DFT results

PBE0@PBE gives a 2D slab of lead telluride (PbTe) an electron affinity (EA) of 2.8 eV. LDA+SOC predicts that a 2D slab of orthorhombic GeS (4 layers) has an electron affinity (EA) of 3.9 eV. When GeS (Pnma) is measured, the electron affinity is 4.11 eV (photoemission ionisation energy minus band gap). HSEsol predicts that a (100) slab of orthorhombic tantalum vanadium oxide (TaVO$_5$) in Pmn2$_1$, #31 (7.5 Å film) has an electron affinity (EA) of 4.6 eV. r2SCAN+D3(BJ) gives the (010) surface of In2AlP3 in Cc (10.5 Å film) an electron affinity (EA) of 3.7 eV. HSE06@PBE gives tetragonal ordered Hf$_{0.5}$Zr$_{0.5}$O$_2$ (110) in I4$_1$/a, #88 (3.6 Å film) an electron affinity (EA) of 1.7 eV. rev-vdW-DF2 gives a 2D slab of β-H$_2$CdO$_2$ (1 layer) an electron affinity (EA) of 2.5 eV. GGA-PBEsol gives orthorhombic LiSi$_2$N$_3$ (110) in Cmc2$_1$, #36 (9.2 Å film) an electron affinity (EA) of 1.9 eV. PBE+D3(BJ) predicts that thortveitite-type In$_2$Si$_2$O$_7$ (110) (10.4 Å film) has an electron affinity (EA) of 5.2 eV. LAK predicts that trigonal Ca$_2$NH (11$\bar{2}$0) in P$\bar{3}$m1, #164 (10.4 Å film) has an electron affinity (EA) of 1.9 eV. PBE+D3 gives a 2D slab of CdI2-type MgI$_2$ (3 layers) an electron affinity (EA) of 2.8 eV. GGA-PBE gives rutile-type MgH$_2$ (001) (12.0 Å film) an electron affinity (EA) of 2.0 eV. SCAN gives the (10-10) surface of HfZr2S6 in P-3m1 (8.1 Å film) an electron affinity (EA) of 5.2 eV. r²SCAN gives hexagonal ordered Ge$_{0.75}$Si$_{0.25}$ (10$\bar{1}$0) in P6$_3$mc, #186 (7.0 Å film, hydrogen-capped) an electron affinity (EA) of 3.5 eV. HSE06 gives a (10$\bar{1}$1) slab of hexagonal titanium oxide (TiO$_2$) in P6$_2$22, #180 (7.8 Å film) an electron affinity (EA) of 3.9 eV. Experiment gives TiO2 (phase not stated) an electron affinity of 3.9 eV. LDA predicts that a 2D slab of hexagonal indium telluride (InTe) in P6$_3$/mmc, #194 (2 layers) has an electron affinity (EA) of 4.4 eV. RPBE+D3 gives the (010) surface of In2Al2N3P in Cm (8.8 Å film) an electron affinity (EA) of 4.2 eV. HSE03 gives a neutral Se monovacancy in a sheet of Sc$_2$SeTe$_2$ (35-atom cell) (remark: doubtful) an electron affinity (EA) of 4.3 eV. PBE+D3(BJ) predicts that α-Ge (001) (21.3 Å film, hydrogen-capped) has an electron affinity (EA) of 3.9 eV. rSCAN predicts that CuPt-type In$_{0.5}$Al$_{0.5}$P (11$\bar{2}$0) (8.0 Å film) has an electron affinity (EA) of 4.1 eV. GGA-PBEsol gives tetragonal Bi$_2$O$_2$Se (101) in I4/mmm, #139 (7.4 Å film) an electron affinity (EA) of 3.1 eV. GGA-PBEsol gives a 2D slab of aluminum indium gallium selenide (AlIn$_4$GaSe$_6$) (remark: doubtful) an electron affinity (EA) of 4.4 eV. PBE+D3(BJ) predicts that a sheet of hexagonal GaTe in P63/mmc (4 layers) has an electron affinity (EA) of 4.2 eV. GGA-PBEsol predicts that trigonal MgZn$_2$S$_2$Se (11$\bar{2}$0) in P3m1, #156 (7.9 Å film) has an electron affinity (EA) of 3.7 eV. GGA-PBEsol predicts that a (110) slab of tetragonal magnesium manganese nitride (MgMnN$_2$) in I$\bar{4}$2d, #122 (6.4 Å film) (remark: doubtful) has an electron affinity (EA) of 4.0 eV.